{"compound": "cubic perovskite CsPbCl3", "system": "geometry optimized at the r²SCAN+rVV10 level", "method": "HSE06 with spin-orbit coupling", "computed band gap [eV]": 1.36}
{"compound": "rock-salt MgS", "space_group": "Fm-3m", "expt.": "volume = 17.61 Å³/atom (diffraction)", "method": "RPBE", "volume [Å³ per atom]": 18.4}
{"compound": "B20 PtAl", "space_group": "P213", "expt.": "formation enthalpy = -47.95 kcal/mol (298 K)", "method": "revPBE", "formation energy [eV per atom]": -1.03}
{"compound": "BeBr2", "space_group": "Ibam, No. 72", "expt.": "volume = 26.77 Å³/atom (diffraction)", "method": "r2SCAN-L", "volume [Å³ per atom]": 28.1}
{"compound": "CuSiO3·H2O", "space_group": "R-3, No. 148", "expt.": "band gap = 3.8 eV (rhombohedral dioptase, hexahydrate, powder, 300 K, UV-VIS reflectance)", "method": "r2SCAN0", "computed least direct gap [eV]": 6.27}
{"compound": "CsOH", "space_group": "Cmc21, No. 36", "expt.": "CsOH (II): formation enthalpy = -407 kJ/mol, or -1.41 eV/atom", "method": "r2SCANh", "formation energy [eV per atom]": -1.40}
{"compound": "CaB6", "space_group": "Pm-3m, No. 221", "method": "LDA", "elastic constant C33 [GPa]": 461, "elastic constant C44 [GPa]": 39.8, "elastic constant C66 [GPa]": 39.8}
{"compound": "hexagonal LaBr3", "system": "geometry optimized at the r²SCAN+rVV10 level", "expt.": "band gap = 5.9 eV", "method": "CAM-B3LYP", "computed least direct gap [eV]": 7.60}
{"compound": "Ga4SnS7", "space_group": "Pc", "expt.": "band gap = 3.1 eV", "method": "r2SCAN0", "computed band gap [eV]": 4.21}
{"compound": "LiGaS2", "space_group": "Pna21", "expt.": "band gap = 4.15 eV", "method": "r2SCAN", "computed least direct gap [eV]": 3.65}
{"compound": "K2SO4", "space_group": "Pnma, No. 62", "expt.": "a = 7.422, b = 5.723, c = 9.998 Å (15 K, diffraction, on the paper's own axes)", "method": "SCAN", "lattice constant a [Å]": 7.423, "lattice constant b [Å]": 5.702, "lattice constant c [Å]": 9.978}
{"compound": "Zn2GeO4", "space_group": "R-3, No. 148", "expt.": "volume = 13.41 Å³/atom (diffraction)", "method": "MS2", "volume [Å³ per atom]": 13.3}
{"compound": "Ba3Er2P4S16", "space_group": "Pbcn, No. 60", "expt.": "a = 19.078, b = 10.241, c = 12.568 Å (293 K, diffraction, on the paper's own axes)", "method": "vdW-DF-cx", "lattice constant a [Å]": 18.900, "lattice constant b [Å]": 10.157, "lattice constant c [Å]": 12.491}
{"compound": "HgF2", "space_group": "Fm-3m", "method": "OFR2", "computed least direct gap [eV]": 0.87}
{"compound": "Na2Ti2As2O", "space_group": "I4/mmm", "expt.": "a = 4.07, c = 15.288 Å", "method": "r2SCAN0", "lattice constant a [Å]": 4.105, "lattice constant c [Å]": 15.073}
{"compound": "perovskite NaMgF3", "space_group": "Pnma, No. 62", "expt.": "formation enthalpy = -1716 kJ/mol (298 K)", "method": "vdW-DF3-opt2", "formation energy [eV per atom]": -3.40}